BaF7FeNi (space group Imma, No. 74) / DFT-PBE / maximum local magnetic moment 3.80 μ_B / magnetization 0.22 T
GdIr2Ge2 (space group I4/mmm) / DFT-r2SCAN / maximum local magnetic moment 7.12 μ_B / magnetization 0.00 T / absolute spin polarisation at the Fermi level 0.0 % / E(lowest non-FM order) − E(FM) -24 meV per magnetic atom
LiLa2RuO6 (space group P21/c) / DFT-r2SCAN / maximum local magnetic moment 1.55 μ_B / magnetization 0.00 T / E(lowest non-FM order) − E(FM) -18 meV per magnetic atom [experiment: ordered moment 2.2 μB (powder, for Ru, neutron diffraction)]
Br3MnNa (space group R-3, No. 148) / r2SCAN+U / maximum local magnetic moment 4.58 μ_B / magnetization 0.00 T / E(lowest non-FM order) − E(FM) -1 meV per magnetic atom